## LaGdB12 [Fm-3m], +2% uniaxial strain along [110]
MACE-MPA-0 (machine-learned potential) results
V/N: 10.3 A^3/atom

## beta-cristobalite silica [I-42d], +0.5% (001) biaxial strain
non-SCC DFTB (tight binding) results
V/N: 14.2 A^3/atom
expt.: unstrained SiO2 (P3221): volume = 13.03 Å³/atom (diffraction)

## cubic calcium titanate [Pm-3m], constrained to the SrTiO3 lattice
HSE03 results
calculated bandgap: 3.07 eV
expt.: CaTiO3 (Pnma): band gap = 3.4 eV (n-type)

## cubic ordered Zr0.25Ti0.75N [Pm-3m], +2% uniaxial deformation along [001], cell otherwise fixed
PBEsol results
nearest-neighbor distance averaged over all atoms: 2.158 Å
minimum first-shell distance around Ti: 2.158 Å
distance from Ti to its farthest first-shell neighbor: 2.201 Å

## monoclinic ordered In0.5Ga1.5O3 [Cm], +0.5% (001) biaxial strain
PBE results
distance from Ga to its farthest first-shell neighbor: 2.153 Å
strain component in the direction normal to (001): -0.305 %

## Li2TaAsO6 [R-3]
MACE-MPA-0 (machine-learned potential) results
V/N: 10.0 A^3/atom

## tetragonal ordered ZnS0.8Se0.2 [I-4m2]
RPBE results
calculated bandgap: 1.82 eV

## hexagonal SrLiSn [P63/mmc], +1% (0001) biaxial strain
TPSS results
elastic strain energy: 1.379 meV/atom
mean biaxial stress (tension positive): 0.773 GPa